Benchmark for NaMgH3 (Pnma)

Formation energy. Calculations give -0.312 eV/atom with r2SCAN+rVV10, -0.273 eV/atom with HSE06+D3, -0.248 eV/atom with HSE06 hybrid DFT, -0.209 eV/atom with DFT (PBE) and -0.299 eV/atom with r2SCAN meta-GGA. Measurements give -145 kJ/mol, or -0.301 eV per atom (formation enthalpy, from hydrogen's equilibrium pressures).

Volume. Calculations give 10.46 Å³/atom with HSE06+D3, 10.88 Å³/atom with r2SCAN+rVV10, 11.23 Å³/atom with DFT (PBE), 11 Å³/atom with HSE06 hybrid DFT and 10.97 Å³/atom with r2SCAN meta-GGA. Measurements give 11.39 Å³/atom (diffraction) and 11.38 Å³/atom (diffraction).